| formula | space group | system | functional | remark | result | measured |
|---|---|---|---|---|---|---|
| CaFeO(AsO4) | P2_12_12_1 | - | r²SCAN+U | - | largest atomic moment 3.83 μB; magnetisation 0.00 T; lead of parallel spins over the best other order -82 meV per magnetic atom | - |
| lithium calcium arsenide LiCaAs | Pnma | - | r²SCAN+rVV10 | - | density 3.34 g/cm³; energy above competing phases -85 meV/atom; cohesive energy 3.54 eV/atom | - |
| eta-Ti4Cu2O(111) surface | - | - | DFT (r2SCAN) | - | surface energy 2.09 J/m2 | - |
| L21 Co2VGa | - | - | the RPA on formation and cohesion (on r²SCAN's orbitals) | from ferromagnetic hcp Co | formation energy by the RPA -0.266 eV per atom | formation enthalpy = -113.6 kJ/mol (powder, 298 K, high-temperature direct synthesis calorimetry) |
| rock-salt BaS | - | - | hybrid DFT (HSE06) | - | computed band gap 3.12 eV | band gap = 3.78 eV |
| pilsenite (Bi4Te3) | R-3m | - | r²SCAN+D4 | - | volume 35.0 Å³/atom | volume = 34.22 Å³/atom (diffraction) |
| barium lanthanum iron oxide Ba2LaFe3O9 | P-3m1 | (10-10) slab | DFT (r2SCAN) | may be polar | surface energy 1.05 J/m2 | - |
| AgCdInPo3 | Cm | - | r²SCAN+rVV10 | - | volume 37.0 Å³/atom | - |